Computed values

Within HSE06@PBE, a sheet of BiCl3 (+1.2% biaxial strain in its plane) is found to have a computed band gap Eg of 4.25 eV.

Within GW (G0W0 from PBEsol), tausonite (SrTiO3) is found to have a computed band gap Eg of 3.37 eV. Experimentally, it has a band gap of 3.3 eV (perovskite).

Within rev-vdW-DF2, WMoSe4 (space group P-3m1) is found to have a computed band gap Eg of 0.86 eV. As measured, Mo0.5W0.5Se2 (monolayer, P63/mmc) has an optical gap of 1.65 eV (monolayer, 12 K, photoluminescence).

Within DFT (LDA), cubic Cd1 Ga2 S4 (space group Fd-3m, No. 227) is found to have a computed band gap Eg of 1.43 eV. When Cd1 Ga2 S4 (defect chalcopyrite, I-4) is measured, the band gap is 3.44 eV (298 K).

Within HSE06@PBE, orthorhombic Al2 S1 Se1 (space group Pmn21, No. 31) is found to have a computed band gap Eg of 2.44 eV.

Within DFT (LDA), orthorhombic Ge1 Hf1 O4 (space group Pmmn, No. 59) (lattice parameters set to HfZrO4 values) is found to have a computed band gap Eg of 0.17 eV.

Within DFT (LDA), monoclinic Ge1 Ru2 Si1 (space group P21, No. 4) (uniaxial [100] strain of +4.5%, laterally clamped) is found to have a computed band gap Eg of 0.00 eV. As measured, unstrained RuSi0.5Ge0.5 (alloy, P213) has a band gap of 0.2 eV (electrical transport).

Cu2O (space group Pn-3m) (+3% uniaxial strain along [111], other dimensions held) was studied in hybrid DFT (HSE06), where its computed band gap Eg equals 1.95 eV. When unstrained Cu2O (Pn-3m) is measured, the band gap is 2.17 eV (0 K).

Within DFT (r2SCAN), trigonal Cd3 S1 Se1 Te1 (space group P3m1, No. 156) (biaxially strained by -1.5% in the (0001) plane) is found to have a computed band gap Eg of 0.36 eV.

tetragonal Bi2 Cl1 O4 Y1 (space group P4/mmm, No. 123) was studied in DFT-PBEsol, where its computed band gap Eg equals 1.29 eV. In the lab, Bi2 Cl1 O4 Y1 (P4/mmm) shows a band gap of 2.5 eV (powder, diffuse reflectance).

Within rSCAN, tetragonal In1 Nb1 Ni2 (space group P4/mmm, No. 123) is found to have a computed band gap Eg of 0.00 eV.

Within HSE03, rhombohedral Cd1 O2 Zn1 (space group R3m, No. 160) is found to have a computed band gap Eg of 1.17 eV.

orthorhombic O2 Zr1 (space group Pca21, No. 29) (biaxially strained by -1% in the (001) plane) was studied in GW (G0W0 from PBE), where its computed band gap Eg equals 5.39 eV. Measurements on unstrained O2 Zr1 (phase not stated) find a band gap of 5.8 eV (indirect).

monoclinic As1 Ga2 P1 (space group Cm, No. 8) (uniaxial [001] strain of +1.6%, laterally clamped) was studied in PBEsol+D3(BJ)+SOC, where its computed band gap Eg equals 0.83 eV. Experimentally, unstrained As1 Ga2 P1 (alloy, F-43m) has a band gap of 2.0 eV (300 K).

α-CsPbI3 (space group Pm-3m, No. 221) (under 4 GPa) was studied in GW (G0W0 from PBE), where its computed band gap Eg equals 1.55 eV.

rhombohedral Br1 Cu2 I1 (space group R3m, No. 160) was studied in B3LYP, where its computed band gap Eg equals 2.45 eV.

Pb2HfRuO6 (space group P4mm) was studied in DFT-PBE, where its computed band gap Eg equals 0.00 eV.

Nowotny–Juza LiZnN ((110) biaxial strain, ε∥ = +1.6%, ε⊥ = 0) was studied in r2SCAN+D3(BJ), where its computed band gap Eg equals 0.90 eV. In the lab, unstrained LiZnN (F-43m) shows a band gap of 1.98 eV (photoacoustic spectroscopy).

monoclinic Al1 Ga1 In2 N4 (space group Cm, No. 8) was studied in HSE06@PBE, where its computed band gap Eg equals 1.72 eV.

wurtzite AlN was studied in DFT (r2SCAN), where its computed band gap Eg equals 4.93 eV. Experiment gives it a band gap of 6.2 eV (wurtzite, 300 K, direct).

Within DFT-PBE, a 2D sheet of Pt1 S1 Se1 is found to have a computed band gap Eg of 1.49 eV.

cubic F6 In1 Li3 (space group Fm-3m, No. 225) was studied in GLLB-SC, where its computed band gap Eg equals 9.67 eV.

Hf2RuNiSi2 (space group R-3m) was studied in DFT (LDA), where its computed band gap Eg equals 0.00 eV.

Within DFT-PBE, In2Ga2As3Sb (space group Amm2) is found to have a computed band gap Eg of 0.00 eV.

Within PBE+D3(BJ), trigonal Mo1 S8 Ta2 W1 (space group P3m1, No. 156) (biaxially strained by -1% in the (0001) plane) is found to have a computed band gap Eg of 0.00 eV.

BiVO4 (space group Cmmm) was studied in PBE+U, where its computed band gap Eg equals 0.28 eV.

Within HSE06@PBE, a 2D sheet of Pt1 Se8 Sn1 Zr2 (remark: doubtful: the k-points may have missed a band edge, or a crossing of bands) is found to have a computed band gap Eg of 0.93 eV.

Within optB88-vdW, monoclinic Nb1 Si8 Ta1 Ti2 (space group Cm, No. 8) (-0.5% [001] uniaxial strain) is found to have a computed band gap Eg of 0.00 eV.

monoclinic Li6 Nb1 O16 Ta1 (space group C2, No. 5) was studied in HSE06@PBE, where its computed band gap Eg equals 4.56 eV.

cubic Pt1 Si1 Ti1 (space group F-43m, No. 216) was studied in GW (G0W0 from PBEsol), where its computed band gap Eg equals 1.27 eV.

tetragonal As1 Cl1 Cu1 Mg1 (space group I-4m2, No. 119) was studied in DFT-PBE, where its computed band gap Eg equals 0.00 eV.

Within DFT (LDA), rhombohedral In1 N2 Y1 (space group R-3m, No. 166) is found to have a computed band gap Eg of 1.80 eV.